CdZnAl4O8 (F-43m) / MACE-MPA-0+D3(BJ) (machine-learned potential) / G_VRH: 77.18 GPa / Young's modulus (Voigt–Reuss–Hill average): 203.7 GPa / single-crystal elastic constant C11: 245.6 GPa / single-crystal elastic constant C12: 159.1 GPa / single-crystal elastic constant C44: 113.7 GPa / ν_VRH: 0.319
CdBi4Te7 (P-3m1) / rev-vdW-DF2 / G_VRH: 17.66 GPa / Young's modulus (Voigt–Reuss–Hill average): 45.14 GPa / single-crystal elastic constant C11: 65.87 GPa / single-crystal elastic constant C12: 24.01 GPa / single-crystal elastic constant C13: 23.69 GPa
SnHg2Se2Te (Immm) / DFT (PBE) / formation energy per atom: -0.20 eV atom⁻¹
GeBiSb3S7 (P3m1) / r²SCAN+rVV10 / directionally averaged hole effective mass (harmonic mean): 0.383 m_e
LaSc5Al2O12 (Cm) / DFT (PBEsol) / formation energy per atom: -3.42 eV atom⁻¹
GdGa2AlO6 (Cm), using the InGa2AlO6 cell parameters / DFT (PBE) / mean nearest-neighbour (NN) spacing: 1.861 Å / Gd-site bond length averaged over the 6 nearest neighbours: 2.248 Å
CsRbPdHgI6 (I-4m2) / HSE06 hybrid DFT / calculated energy band gap: 1.89 eV
ScVO2F2 (C2/c) / PBE+U / formation energy per atom: -3.33 eV atom⁻¹
PbCd2S3 (Cc), -3.6% uniaxial strain along [010] / DFT (PBEsol) / electron effective mass m*: 0.61 m_e
diamond cubic Si (Fd-3m) / optB86b-vdW / average volume per atom: 20.3 A^3/atom [observed: volume = 20.02 Å³/atom (300 K, diffraction)]
TiSiC2 (R3m) / PET-OMAD-S (machine-learned potential) (remark: without LO-TO splitting) / highest phonon wavenumber at q = 0 (without LO–TO splitting): 884 1/cm
InAlP2 (P-4m2), +1.6% uniaxial strain along [001] / GW (G₀W₀@PBE) / calculated energy band gap: 2.19 eV [observed: Al0.5In0.5P (alloy, F-43m): smallest direct gap = 2.69 eV (film, 5 K)]
Pb2Si6CGe7 (P3m1) / PET-OMat-S (machine-learned potential) / single-crystal elastic constant C44: 21.45 GPa
Zr2Au (I4/mmm) / DFT (PBE) / formation energy per atom: -0.43 eV atom⁻¹
HfZrSe4 (P-3m1) / PBE+D3(BJ) (remark: doubtful: the gap is so narrow that the bands may be crossed or inverted) / calculated energy band gap: 0.12 eV
Ta3Ni8Al (R3m) / PET-OMat-S (machine-learned potential) / bulk elastic modulus: 212 GPa
zinc-blende AlP (F-43m) / DFT (PBEsol) / a-axis length: 5.471 Å / density: 2.351 g/cm^3 / mean nearest-neighbour (NN) spacing: 2.369 Å / distance from aluminum to the closest atom in its first coordination shell: 2.369 Å / maximum first-shell Al–neighbour separation r_max: 2.369 Å [observed: a = 5.467 Å (cubic, 298 K), density = 2.4 g/cm³ (cubic, 300 K)]
YTlOSe (Pmm2), (010) plane strained biaxially by +1.6% / DFT (PBEsol) (remark: doubtful) / directionally averaged hole effective mass (harmonic mean): 1.203 m_e
RuSi2 (Fm-3m) / DFT-LDA / density of states within about 0.2 eV of the Fermi energy: 0.730 states/eV per atom / average band velocity magnitude at EF: 5.668 10⁵ m/s
Ga2SbI (P-6m2) / r²SCAN+rVV10 / calculated energy band gap: 0.00 eV
Hf3ScTi4Si8 (Pm), (001) plane strained biaxially by +2.4% / PET-OMat-S (machine-learned potential) / ΔE vs. the undeformed cell: 16.34 meV/atom / ⟨σ∥⟩ (tension positive): 6.414 GPa
TiTaNb2N4 (P4/mmm), at p = 6 GPa / PW91 / calculated energy band gap: 0.00 eV
NbTaP2 (P-6m2) / DFT (PBE) / a-axis length: 3.325 Å / unit-cell parameter c: 6.677 Å / density: 8.721 g/cm^3 / mean nearest-neighbour (NN) spacing: 2.544 Å / distance from tantalum to the closest atom in its first coordination shell: 2.544 Å / maximum first-shell Ta–neighbour separation r_max: 2.544 Å
half-Heusler ScAuSn (F-43m) / GW (G₀W₀@PBEsol) / calculated energy band gap: 0.16 eV
GaB3N2P2 (P-6m2) / rev-vdW-DF2 / formation energy per atom: 0.11 eV atom⁻¹
Ni4In (P-6m2) / PET-OMat-S (machine-learned potential) / formation energy per atom: 0.28 eV atom⁻¹
Fe7Ru (P-6m2) / r2SCAN meta-GGA / a-axis length: 4.957 Å / unit-cell parameter c: 3.901 Å / density: 9.843 g/cm^3 / mean nearest-neighbour (NN) spacing: 2.404 Å / distance from iron to the closest atom in its first coordination shell: 2.383 Å / maximum first-shell Fe–neighbour separation r_max: 2.574 Å
GeSiO4 (Cmmm), uniaxial strain ε = +2% along [010] / optB88-vdW / average volume per atom: 9.0 A^3/atom
MnFe2Al (R-3m), (11-20) plane strained biaxially by +1% / DFT-LDA / a-axis length: 3.948 Å / unit-cell parameter c: 9.671 Å / density: 7.448 g/cm^3 / mean nearest-neighbour (NN) spacing: 2.400 Å / distance from iron to the closest atom in its first coordination shell: 2.399 Å / maximum first-shell Fe–neighbour separation r_max: 2.428 Å
Mg4SnSiO8 (F-43m) / SevenNet-0 (machine-learned potential) / bulk elastic modulus: 144 GPa
cubic CaSnO3 / r²SCAN0 / calculated energy band gap: 4.84 eV [observed: CaSnO3 (Pnma): optical gap = 4.44 eV (at an unstated temperature)]
IrCu (P-6m2) / DFT (PBE) (remark: without LO-TO splitting) / highest phonon wavenumber at q = 0 (without LO–TO splitting): 232 1/cm